Computed values

| compound | symmetry | case | theory | remark | result | measured |
|---|---|---|---|---|---|---|
| Al4P3As | I-42m | uniaxial strain ∥ [001]: -1.2% | LDA | - | energy relative to the unstrained structure 0.773 meV/atom; uniaxial tensile stress (negative in compression) -0.958 GPa | - |
| fluorite-type Sn2Pt | Fm-3m | +1.2% (110) biaxial strain | optB88-vdW | - | cell volume per atom 24.7 Å^3/atom | unstrained Sn2Pt (Fm-3m): volume = 22.25 Å³/atom (diffraction) |
| β-lithium aluminide | - | +0.75% (110) biaxial strain | PBEsol | - | near-Fermi-level density of states (DOS, window half-width ≈ 0.2 eV) 0.198 states/eV per atom; average band velocity magnitude at EF 5.426 10⁵ m/s; direction-averaged Drude plasma frequency 3.049 eV; ρ × λ (directional average) 31.38 10⁻¹⁶ Ω m²; energy relative to the unstrained structure 0.611 meV/atom; avg. in-plane stress (+ = tension) 0.861 GPa | - |
| SnRuIrTi | I-4m2 | - | r2SCAN | - | theoretical electronic band gap 0.00 eV | - |
| PdPt3Ag | C2/c | - | r2SCAN | - | cell volume per atom 15.5 Å^3/atom | - |
| GaNiPdTi | F-43m | - | HSE06 | doubtful: it includes the strain energy of another functional's geometry | ΔEf -0.65 eV atom⁻¹ | - |
| AlCo3 | Fm-3m | - | HSE06 | - | net magnetic moment μ 1.29 Bohr magnetons per atom | - |
| SnSr3S4 | Pmm2 | pressurized to 6 GPa | r2SCAN | - | theoretical electronic band gap 0.62 eV | - |